{"compound": "monoclinic Cu3GaO3 (copper gallium oxide)", "space_group": "C2/m, no. 12", "method": "r2SCAN meta-GGA", "remark": "the magnetic order is undecided", "magnetic moment per atom [Bohr magnetons per atom]": 0.06}
{"compound": "LaYCo2C2", "space_group": "P42/mcm", "method": "PBEsol+DMFT at 600 K with a fixed double counting, paramagnetic", "charge gap of the paramagnetic DMFT solution [eV]": 0.0, "mass enhancement m*/m from DFT+DMFT": 2.49, "DMFT Sommerfeld coefficient per mole of formula units [mJ/(mol K²)]": 42.1, "maximum DMFT instantaneous local moment √⟨m_z²⟩ [μ_B]": 1.56, "largest PM-state long-lived site magnetic moment along one axis calculated with DMFT [μ_B]": 0.73}
{"compound": "trigonal nickel pyrophosphate", "space_group": "P-31m, no. 162", "method": "r²SCAN+U", "volume per atom [A^3/atom]": 11.7, "expt.": "Ni2P2O7 (P21/c): volume 10.71 Å³/atom (diffraction)"}
{"compound": "orthorhombic AsGaSe", "space_group": "Pnma, no. 62", "method": "r2SCAN meta-GGA", "incompressibility [GPa]": 29}
{"compound": "ZnPdScF7", "space_group": "P-1", "method": "r2SCAN meta-GGA", "volume per atom [A^3/atom]": 13.2}
{"compound": "orthorhombic lanthanum ferrite", "method": "the RPA on the spins' coupling (on r²SCAN+U's orbitals)", "RPA ferromagnetic stabilization energy [meV per magnetic atom]": -205, "single-anion-mediated magnetic coupling from the RPA [meV]": -34.2}
{"compound": "tetragonal In3Ti2N5 (indium titanium nitride)", "space_group": "I4/mmm, no. 139", "method": "r2SCAN meta-GGA", "largest atomic magnetic moment [μ_B]": 0.45, "magnetisation μ_0M [T]": 0.00, "absolute spin polarisation at the Fermi level [%]": 0.00, "energy change from FM to the most stable non-FM ordering [meV per magnetic atom]": -11}
{"compound": "trigonal intermetallic Ba3NiPt5", "space_group": "P-3m1, no. 164", "method": "r2SCAN meta-GGA", "volume per atom [A^3/atom]": 20.7}
{"compound": "triclinic SrY2BiSe6 (strontium yttrium bismuth selenide)", "space_group": "P-1, no. 2", "method": "r2SCAN meta-GGA", "density [g/cm³]": 5.10, "formation energy with respect to competing phases [meV atom⁻¹]": 38, "cohesive energy [eV atom⁻¹]": 4.41, "density of states at the Fermi energy [per eV per atom]": 0.02}
{"compound": "Th2Rh2Ga", "space_group": "Immm", "method": "r2SCAN meta-GGA", "shear modulus [GPa]": 34.4, "Young's modulus E [GPa]": 94.6}
{"compound": "monoclinic Ni2Pd6Te (nickel palladium telluride)", "space_group": "C2/m, no. 12", "method": "DFT (PBEsol)", "formation enthalpy [eV atom⁻¹]": -0.09}
{"compound": "monoclinic Fe7I10Te2", "space_group": "C2/m, no. 12", "method": "r²SCAN+U+rVV10", "remark": "the magnetic order is undecided", "magnetic moment per atom [Bohr magnetons per atom]": 0.21}
{"compound": "triclinic Ba3ScInN4 (barium scandium indium nitride)", "space_group": "P-1, no. 2", "method": "r2SCAN meta-GGA", "magnetic moment per atom [Bohr magnetons per atom]": 0.01}
{"compound": "triclinic Li5Nb6O18 (lithium niobium oxide)", "space_group": "P1, no. 1", "method": "r2SCAN meta-GGA", "remark": "the magnetic order is undecided", "magnetic moment per atom [Bohr magnetons per atom]": 0.03}
{"compound": "berlinite (aluminum phosphate)", "method": "r2SCAN meta-GGA", "volume per atom [A^3/atom]": 12.9, "expt.": "volume 12.86 Å³/atom (diffraction)"}
{"compound": "monoclinic Gd2NbO5 (gadolinium niobium oxide)", "space_group": "C2/m, no. 12", "method": "PET-OMat, harmonic, on a structure that the potential relaxed and DFT didn't", "frequency of the softest zone-centre optic mode with a machine-learning interatomic potential (negative when imaginary) [1/cm]": 100, "highest Γ-point phonon frequency without LO-TO splitting (machine-learning potential) [1/cm]": 688, "minimum phonon frequency over cell-doubling q-points with a machine-learned interatomic potential (negative values denote imaginary frequencies) [1/cm]": 50, "frequency of the most unstable phonon mode with a machine-learned interatomic potential (negative, or 0 if all modes are stable) [1/cm]": 0, "upper limit of the phonon spectrum predicted by an ML potential [1/cm]": 688, "average phonon frequency from a machine-learning interatomic potential [1/cm]": 305}
{"compound": "antiperovskite manganese copper nitride", "space_group": "Pm-3m, no. 221", "system": "(111) slab", "method": "r2SCAN meta-GGA", "WF [eV]": 4.64}
{"compound": "monoclinic Zn3MoO6 (zinc molybdenum oxide)", "space_group": "P2, no. 3", "method": "r2SCAN meta-GGA", "formation enthalpy [eV atom⁻¹]": -1.80}
{"compound": "triclinic BaHfWO6 (barium hafnium tungsten oxide)", "space_group": "P-1, no. 2", "method": "r2SCAN meta-GGA", "volume per atom [A^3/atom]": 16.0}
{"compound": "SmGdCrNiSi4", "space_group": "Pmmn", "method": "r2SCAN meta-GGA", "incompressibility [GPa]": 111}
{"compound": "tetragonal Li3Ba3BeB23 (lithium barium beryllium boride)", "space_group": "P4mm, no. 99", "method": "r2SCAN meta-GGA", "magnetic moment per atom [Bohr magnetons per atom]": 0.00}
{"compound": "trigonal PdB3 (palladium boride)", "space_group": "P-3, no. 147", "method": "r2SCAN meta-GGA", "density [g/cm³]": 6.22, "formation energy with respect to competing phases [meV atom⁻¹]": 94, "cohesive energy [eV atom⁻¹]": 5.68, "density of states at the Fermi energy [per eV per atom]": 0.11}
{"compound": "cubic ordered Cs0.875Li0.125Sn", "space_group": "Pa-3, no. 205", "method": "HSE06 hybrid DFT", "computed band gap [eV]": 1.60}
{"compound": "tetragonal TaMoC (tantalum molybdenum carbide)", "space_group": "P4/nmm, no. 129", "method": "r2SCAN meta-GGA", "density [g/cm³]": 12.44, "cohesive energy [eV atom⁻¹]": 7.53, "density of states at the Fermi energy [per eV per atom]": 0.558}
{"compound": "orthorhombic BaGa2GeTe5", "space_group": "Ima2, no. 46", "method": "r2SCAN meta-GGA", "magnetic moment per atom [Bohr magnetons per atom]": 0.00}
{"compound": "monoclinic AlWO4 (aluminum tungsten oxide)", "space_group": "C2/m, no. 12", "method": "r2SCAN meta-GGA", "shear modulus [GPa]": 154, "Young's modulus E [GPa]": 387}
{"compound": "orthorhombic NiVF4 (nickel vanadium fluoride)", "space_group": "P2_12_12, no. 18", "method": "r²SCAN+U", "density [g/cm³]": 4.43, "formation energy with respect to competing phases [meV atom⁻¹]": 64}
{"compound": "triclinic intermetallic Nb3Cr2In", "space_group": "P-1, no. 2", "method": "r2SCAN meta-GGA", "largest atomic magnetic moment [μ_B]": 2.78}
{"compound": "monoclinic PtWSe3 (platinum tungsten selenide)", "space_group": "Pm, no. 6", "method": "r²SCAN+rVV10", "computed band gap [eV]": 0.00}
{"compound": "orthorhombic RbLiAg2Cl4 (rubidium lithium silver chloride)", "space_group": "I222, no. 23", "method": "r²SCAN+rVV10", "shear modulus [GPa]": 9, "Young's modulus E [GPa]": 25}
{"compound": "tetragonal Ba3B2 (barium boride)", "space_group": "P4/mmm, no. 123", "method": "r2SCAN meta-GGA", "volume per atom [A^3/atom]": 40.8}
{"compound": "KNbO2", "space_group": "P63/mmc", "method": "G0W0 from r²SCAN, before the exciton", "computed G₀W₀ quasiparticle gap (excitonic effects neglected) [eV]": 1.97}